First-principles data

When sulvanite (VCu3S4) is calculated with BLYP, the ω_max(Γ) with LO-TO splitting is 425 cm⁻¹.
We ran BLYP on chalcopyrite ZnSiAs2 [I-42d] and found that its theoretical energy gap is 0.39 eV. Experiment gives ZnSiAs2 (I-42d) a band gap of 1.74 eV (chalcopyrite, 300 K).
We ran OFR2 on Cd4As2Br3 [Pa-3] and found that its cell volume per atom is 27.8 Å^3/atom. Experimentally, it has a volume of 27.95 Å³/atom (150 K, diffraction).
We ran LDA on RhCeAs [Pnma] and found that its B0 is 110 GPa. Experiment gives RhCeAs (Pnma) a bulk modulus of 70 GPa (250 K, synchrotron powder XRD in a diamond anvil cell to 2.5 GPa).